Calculated properties

Compound	Symmetry	experiment	Theory	Remark	Result
trigonal CrLiS<sub>2</sub>	P-3m1	density = 3.26 g/cm³ (ordered NiAs type, X-ray density, X-ray diffraction), a = 3.456, c = 6.02 Å (diffraction)	PBEsol	not the ground state	density 3.358 g/cc; mean NN distance 2.434 Å; unit-cell parameter a 3.454 Å; cell length c 5.889 Å; average distance from the S site to its 6 nearest neighbors 2.482 Å
monoclinic Ba<sub>2</sub>C<sub>2</sub>Cl	C2/c	-	r2SCAN	-	density 4.191 g/cc; mean NN distance 2.267 Å; unit-cell parameter a 15.43 Å; b lattice parameter 4.579 Å; cell length c 7.673 Å; angle between the a and c axes of the conventional cell 102.4 °
Pr2HfN2S2	I4/mmm	-	PBEsol	-	density 7.481 g/cc; mean NN distance 2.380 Å; unit-cell parameter a 4.167 Å; cell length c 14.13 Å; average distance from the Pr site to its 14 nearest neighbors 3.046 Å
rhombohedral Al<sub>3</sub>In<sub>4</sub>As<sub>4</sub>P<sub>3</sub>	R3m	-	r2SCAN	-	density 4.452 g/cc; mean NN distance 2.496 Å; unit-cell parameter a 4.122 Å; cell length c 70.94 Å; average distance from the P site to its 4 nearest neighbors 2.511 Å
TaNbZn6	P4/mmm	-	r2SCAN	-	density 9.369 g/cc; mean NN distance 2.752 Å; unit-cell parameter a 3.895 Å; cell length c 7.784 Å; average distance from the Ta site to its 12 nearest neighbors 2.752 Å
tetragonal TcBa<sub>2</sub>Se<sub>4</sub>	I4/mmm	-	r2SCAN	-	density 5.805 g/cc; mean NN distance 2.733 Å; unit-cell parameter a 4.846 Å; cell length c 16.77 Å; mean radius of the first coordination shell around the selenium site 2.520 Å
monoclinic Pd<sub>5</sub>Cu<sub>2</sub>	C2/m	-	r2SCAN	-	density 11.10 g/cc; mean NN distance 2.655 Å; unit-cell parameter a 8.540 Å; b lattice parameter 3.820 Å; cell length c 6.121 Å; angle between the a and c axes of the conventional cell 99.00 °
triclinic C<sub>18</sub>H<sub>12</sub>IN<sub>3</sub>O<sub>3</sub>	P-1	-	HSE06+D3	-	density 1.852 g/cc; mean NN distance 1.205 Å; unit-cell parameter a 5.579 Å; b lattice parameter 7.908 Å; cell length c 18.58 Å; mean radius of the first coordination shell around the iodine site 2.090 Å